DFT results

Calculations on VFeP2S6 [C2, #5] (at 4 GPa) with HSE06 yield a magnetic moment of 0.10 μ_B/atom. Calculations on GaAlSb2 [Cm] (+3.6% uniaxial strain along [100]) with PET-OMAD-S (machine-learned potential) yield a mean atomic volume of 29.4 Å³ per atom. As measured, unstrained AlAs (F-43m) has a band gap of 2.2 eV (0 K). With HSE06@PBE, we obtain for AlAs [F-43m] (on the lattice of AlP) a theoretical band-gap energy of 1.89 eV. Calculations on Cu5NiSn2 [Pmm2] (+0.8% uniaxial strain along [010]) with SevenNet-0 (machine-learned potential) yield a mean atomic volume of 14.1 Å³ per atom. Calculations on CdSnAl4O8 [F-43m] with SevenNet-l3i5 (machine-learned potential) yield a mean atomic volume of 11.3 Å³ per atom. With PBEsol, we obtain for vanadium tantalum niobium nitride (VTaNb2N4) [P4/mmm, #123] an E_form of -1.15 eV atom⁻¹. With PBEsol, we obtain for rubidium copper titanium nitride (RbCuTiN2) [P-4m2, #115] a mean atomic volume of 16.3 Å³ per atom. In the lab, ZnSnO3 (R-3) shows an optical gap of 3.7 eV (at an unstated temperature, by optical absorption). With r2SCAN, we obtain for zinc metastannate [C2/m, #12] a theoretical band-gap energy of 1.50 eV. Calculations on Sc2PCl3 [P4/mmm, #123] (+3% uniaxial strain along [110], other dimensions held) with PW91 yield a density of states within about 0.2 eV of the Fermi energy of 0.375 states/eV per atom, a strain energy of 7.335 meV per atom and a uniaxial stress (tension positive) of 3.204 GPa. With PBE+U, we obtain for K2FeAs2O7 [P-421m, #113] a unit cell dimension a of 8.518 Å and a lattice constant c of 5.818 Å. With SevenNet-0 (machine-learned potential), we obtain for intermetallic TaWRh3Co3 [P-4m2, #115] a mean atomic volume of 13.5 Å³ per atom. Calculations on niobium molybdenum nitride (NbMo3N4) [C2/m, #12] (-0.5% biaxial strain in the (010) plane) with PBE yield a unit cell dimension a of 12.43 Å, a b lattice parameter of 2.888 Å, a lattice constant c of 9.928 Å, a ρ of 8.883 g/cm3, a mean nearest-neighbor separation of 2.171 Å and a shortest Mo–neighbor distance in the first coordination shell of 2.164 Å. As measured, GeO2 (P3221) has a band gap of 6.6 eV (hexagonal, quartz type). With HSE06+D3(BJ), we obtain for α-quartz GeO2 [P3221] a theoretical band-gap energy of 5.32 eV. With PBE, we obtain for ordered Ge0.5Si2.5N4 [Pm, #6] (+1% uniaxial strain along [100]) a unit cell dimension a of 7.794 Å, a b lattice parameter of 2.952 Å, a lattice constant c of 7.737 Å, a ρ of 3.507 g/cm3, a mean nearest-neighbor separation of 1.752 Å and a shortest N–neighbor distance in the first coordination shell of 1.725 Å. As measured, unstrained HgSe (F-43m) has a volume of 27.98 Å³/atom (diffraction). With PBEsol, we obtain for tiemannite (mercury selenide) (+1.5% biaxial strain in the (001) plane) a mean atomic volume of 29.0 Å³ per atom. As measured, Na3AsS3 (P213) has a volume of 22.45 Å³/atom (diffraction). Calculations on Na3AsS3 [R3c] with SevenNet-0 (machine-learned potential) yield a mean atomic volume of 23.3 Å³ per atom. With PBEsol, we obtain for yttrium scandium aluminum nitride (YScAlN3) [P3m1, #156] (remark: doubtful: the gap is so narrow that the bands may be inverted) an electron band mass of 0.27 m₀. Calculations on Fe3TlTe3 [P63/m] (+2% uniaxial strain along [0001]) with r2SCAN yield a magnetic moment of 0.96 μ_B/atom. Calculations on lanthanum ruthenium aluminum oxide (La2RuAlO6) [P4/mmm, #123] (at 16 GPa) with LDA yield a theoretical band-gap energy of 0.00 eV. Calculations on Sn3S4Se2 [C2/m, #12] (C2/m order with 39% unlike pairs) with PBE+D3(BJ) yield a mean atomic volume of 23.6 Å³ per atom. With PET-OMat-S (machine-learned potential), we obtain for Sn2PbSeTe2 [P21/m, #11] a VRH shear modulus G of 20.39 GPa and a Hill Young's modulus EH of 52.12 GPa. With PET-OMat-S (machine-learned potential), we obtain for ordered NaTa0.5Nb0.5O3 [P4/mmm, #123] (-3% uniaxial strain along [100]) a strain energy of 15.75 meV per atom and a uniaxial stress (tension positive) of -13.77 GPa. Calculations on WNbCo6 [P-6m2] with MACE-MPA-0 (machine-learned potential) yield an elastic stiffness coefficient c44 of 88.38 GPa. With HSEsol, we obtain for Hf3GeO8 [Cm, #8] a theoretical band-gap energy of 4.61 eV. With HSE06@PBE, we obtain for PbHfO2S [Pmm2] (at 12 GPa) a theoretical minimum direct energy gap of 1.750 eV. Calculations on calcium iron sulfide (CaFe2S4) [I41/amd, #141] (at 9 GPa) with r2SCAN yield a magnetic moment of 0.00 μ_B/atom. Calculations on chromium silver telluride (Cr2AgTe4) [Fd-3m, #227] with revTPSS (remark: doubtful: it includes the strain energy of another functional's geometry) yield an E_form of -0.17 eV atom⁻¹. With PBEsol, we obtain for lead cadmium sulfide (PbCd2S3) [Cc, #9] (Cc order) a direction-averaged hole mass mh (harmonic mean) of 1.007 m₀ and an energy difference ΔE with respect to the Imm2 ordered configuration of -5.453 meV per atom. As measured, BiFeO3 (perovskite) has a saturation moment per atom of 0.01 μB (in a saturating field, 5 K, weak ferromagnetism of canted antiferromagnet, epitaxial film, SQUID magnetometry). With PBE, we obtain for rhombohedral bismuth ferrite (+1.5% biaxial strain in the (0001) plane, other dimensions held) a magnetic moment of 0.00 μ_B/atom. Calculations on ordered Sn0.25Ge0.75 [R3m, #160] (-0.5% biaxial strain in the (0001) plane) with vdW-DF-C09 (remark: doubtful: the k-mesh, or the interpolation on it, may be too coarse) yield a density of states within about 0.2 eV of the Fermi energy of 0.054 states/eV per atom. Calculations on a nanosheet of cadmium chloride with PBE yield a valence band maximum below the vacuum level of 8.05 eV. Calculations on In5BP6 [Cm, #8] with PBEsol yield a ρ of 4.753 g/cm3, a mean nearest-neighbor separation of 2.297 Å, a unit cell dimension a of 6.888 Å, a b lattice parameter of 12.00 Å, a lattice constant c of 6.893 Å and an angle β between the conventional lattice vectors a and c of 109.1 °.